{"formula": "Ga₂O₃", "sg": "R3m", "case": "on the lattice of Al2O3", "experimental value": "unstrained Ga2O3 (β, C2/m): smallest direct gap 4.9 eV (ARPES)", "xc": "DFT (PBEsol)", "calculated minimum direct band gap [eV]": 3.061}
{"formula": "HfTaNbC₃", "sg": "P3̄m1", "case": "P-3m1 order with 33% unlike pairs", "xc": "DFT (PBE)", "V/N [Å^3/atom]": 11.6}
{"formula": "NbTe₂", "case": "freestanding sheet", "xc": "SevenNet-l3i5 (machine-learned potential)", "average in-plane Young's modulus of the sheet [N/m]": 30.68}
{"formula": "Cd₃In₂GeO₈", "sg": "Cm", "case": "-0.5% biaxial strain in the (001) plane", "xc": "DFT (PBEsol)", "strain energy Es [meV per atom]": 0.313, "direction-averaged in-plane stress σip (positive for tension) [GPa]": -0.718}
{"formula": "InGa₂AlO₆", "sg": "R3", "case": "R3 order with 50% unlike pairs", "xc": "DFT (PBE)", "density [g/cm³]": 6.007, "mean NN distance [Å]": 1.950, "unit-cell parameter a [Å]": 5.135, "unit cell dimension c [Å]": 27.40}
{"formula": "rutile-type IrO₂", "case": "+0.5% biaxial strain in the (110) plane", "experimental value": "unstrained IrO2 (P42/mnm): volume 10.68 Å³/atom (diffraction)", "xc": "DFT (PBE)", "V/N [Å^3/atom]": 11.0}
{"formula": "W2TiReS8", "sg": "P3m1", "case": "+1% uniaxial strain along [11-20]", "xc": "PBE+D3(BJ)", "strain energy Es [meV per atom]": 0.640, "uniaxial stress (tension positive) [GPa]": 1.390}
{"formula": "SiO₂", "sg": "Cc", "case": "-3.6% uniaxial strain along [010]", "experimental value": "SiO2 (amorphous): electron mass 0.5 m_e (film, tunnelling effective mass, thermally grown thin oxide, Fowler-Nordheim tunnelling)", "xc": "r2SCAN meta-GGA", "effective mass of electrons [m_0]": 0.54}